DFT results

Compound; Symmetry; System; Functional; Remark; Result; lab value
Ge4Bi3SbSe10; Pm; -; PBEsol; -; cell volume per atom 26 Å³ per atom; -
zirconium titanium oxide ZrTiO4; Pmn2_1; (100) face, film thickness 7.8 Å; HSE06; -; calculated band gap E_g 5.5 eV; bulk ZrTiO4 (alloy, Pbcn): band gap 3.65 eV (diffuse reflectance at room temperature)
SnSi2GeO8; P-1; -; GW (G0W0@PBE); -; calculated band gap E_g 4.7 eV; -
In6Se5S; Cm; sheet, 2 layers; LDA; doubtful; electron affinity (EA) 4.8 eV; -
ZnGeN2(010) slab; P2_1/c; film thickness 15.9 Å; RPBE; -; valence band maximum below the vacuum level 5.6 eV; -
SiAl7; P4/mmm; Hg dopant on a Si site, substitution level 1/8; PBE+D3(BJ); -; density of states N(E) averaged over approximately E_F ± 0.4 eV 0.408 states/eV per atom; -
MgZnSn6O8; -; sheet; PBEsol; -; formation enthalpy -1.4 eV atom⁻¹; -
CaF2-type CoSi2; -; neutral Si-on-Co antisite defect, 24-atom simulation cell; PBE; -; "average outward displacement of the defect's nearest neighbors 0.143 Å; maximum atomic displacement in the host lattice 0.143 Å"; -